We ran DFT-PBEsol on KLaHf2O6 (space group I-42m) (+3% uniaxial strain along [001], other dimensions held) and found that its ΔE vs. the undeformed cell is 12.26 meV atom⁻¹ and its σ (uniaxial, tension positive) is 9.194 GPa.
When NaIF$_2$ (space group R$\bar{3}$m) is calculated with PBE+D3(BJ), the conduction-band effective mass is 0.78 m₀.
When nickel (Ni) (space group I4/mmm) is calculated with r2SCAN+rVV10, the DOS near E$_F$ (about ±0.2 eV) is 1.043 states/eV per atom, the Fermi velocity averaged over the Fermi surface is 4.143 10⁵ m/s, the spin polarization around the Fermi energy is -72.33 % and the largest local magnetic moment (spin contribution) is 0.689 Bohr magnetons. Measurements on Ni (Fm-3m) find an ordered moment of 0.62 μB (for Ni, neutron scattering).
When RuCo2NiSi8 (space group R3m) (-3% uniaxial strain along [0001]) is calculated with GFN1-xTB (tight binding), the ΔE vs. the undeformed cell is 4.198 meV atom⁻¹ and the σ (uniaxial, tension positive) is -3.071 GPa.
When Al$_3$P$_2$As (space group P3m1) is calculated with DFT-PBE, the elastic modulus C$_{33}$ is 154.3 GPa, the elastic modulus C$_{44}$ is 39.33 GPa, the Poisson's ratio (Voigt–Reuss–Hill average) is 0.258, the empirically estimated Vickers hardness is 6.730 GPa, the longitudinal wave speed c$_L$ in a polycrystal is 7.018 km/s and the polycrystalline transverse sound velocity is 4.007 km/s.
We ran DFT-PBE on A-type Pr2O3 (space group P-3m1) and found that its DOS near E$_F$ (about ±0.2 eV) is 1.853 states/eV per atom, its spin polarization around the Fermi energy is 100 % and its largest local magnetic moment (spin contribution) is 1.875 Bohr magnetons.
When Nb$_3$Ta$_2$N$_5$ (space group P$\bar{6}$m2) (+2.4% biaxial strain in the (0001) plane, other dimensions held) is calculated with DFT-PBEsol, the calculated energy band gap is 0.00 eV.
When AlInP$_2$ (space group P3m1) is calculated with DFT-r2SCAN, the conduction-band effective mass is 0.36 m₀.
We ran MACE-MPA-0 (machine-learned potential) on Sn$_2$AgCu$_5$ (space group Pmm2) (remark: without LO-TO splitting) and found that its ω$_{max}$(Γ) is 187 1/cm.
We ran DFT (LDA) on Mg$_2$GeSiO$_6$ (space group R3) and found that its calculated direct gap E$_g$,dir is 4.675 eV.
When NiRhAsBi (space group P3m1) is calculated with PET-OMat-S (machine-learned potential), the heat of formation is -0.13 eV per atom.
When Mo$_2$WSi$_6$ (space group C222) (+0.5% biaxial strain in the (010) plane) is calculated with PET-OMat-S (machine-learned potential), the ΔE vs. the undeformed cell is 0.908 meV atom⁻¹ and the average in-plane stress (tensile positive) is 2.174 GPa.
We ran PET-MAD-S 1.6 (machine-learned potential) on TaNbMoSi6 (space group P2, no. 3) and found that its heat of formation is -0.46 eV per atom.
When palladium disulfide (PdS$_2$) (space group Pbca) (on the lattice of PdSe2) is calculated with optB88-vdW, the DOS near E$_F$ (about ±0.4 eV) is 0.652 states/eV per atom.
When InBNAs (space group R3m) is calculated with DFT-PBEsol, the mean atomic volume is 14.8 Å³ per atom.
When GaTi$_3$O$_6$ (space group R3) is calculated with DFT-PBEsol, the DOS near E$_F$ (about ±0.2 eV) is 0.624 states/eV per atom, the spin polarization around the Fermi energy is 8.28 % and the largest local magnetic moment (spin contribution) is 0.263 Bohr magnetons.
We ran DFT-PBEsol on Ti$_2$ZrHfO$_8$ (space group C222) (+0.8% uniaxial strain along [001]) and found that its lattice constant a is 5.469 angstrom, its lattice parameter b is 10.06 angstrom, its length of lattice vector c is 5.536 angstrom, its volumetric mass density is 5.383 g cm⁻³, its average nearest-neighbor distance is 1.979 angstrom and its shortest Zr nearest-neighbour distance is 2.029 angstrom.
We ran DFT-PBEsol on SnSi3O8 (space group C2) (-3.6% biaxial strain in the (001) plane) and found that its mean atomic volume is 14.6 Å³ per atom.
We ran DFT-PBEsol on FeCdOS (space group R3m) (-0.5% uniaxial strain along [0001]) and found that its Fermi velocity averaged over the Fermi surface is 1.857 10⁵ m/s, its spin polarization around the Fermi energy is -55.18 %, its largest local magnetic moment (spin contribution) is 3.273 Bohr magnetons, its ΔE vs. the undeformed cell is 0.027 meV atom⁻¹ and its σ (uniaxial, tension positive) is -0.326 GPa.
We ran DFT-PBEsol on PbSiCO (space group P3m1) and found that its heat of formation is 0.20 eV per atom.
We ran MACE-MPA-0 (machine-learned potential) on ZnMgTe$_2$ (space group R3m) (-1% uniaxial strain along [11-20]) and found that its mean atomic volume is 32.1 Å³ per atom.
When AlScYN$_3$ (space group P3m1) is calculated with DFT-PBEsol, the compression modulus is 203 GPa.
We ran DFT-PBE on Hf2Zr2NbN5 (space group R3m) (-4.5% biaxial strain in the (0001) plane, other dimensions held) and found that its DOS near E$_F$ (about ±0.2 eV) is 0.297 states/eV per atom, its ΔE vs. the undeformed cell is 99.85 meV atom⁻¹ and its average in-plane stress (tensile positive) is -33.30 GPa.
When TaPb$_2$YO$_6$ (space group Amm2) (+4.5% uniaxial strain along [010]) is calculated with DFT-PBE, the calculated direct gap E$_g$,dir is 2.942 eV.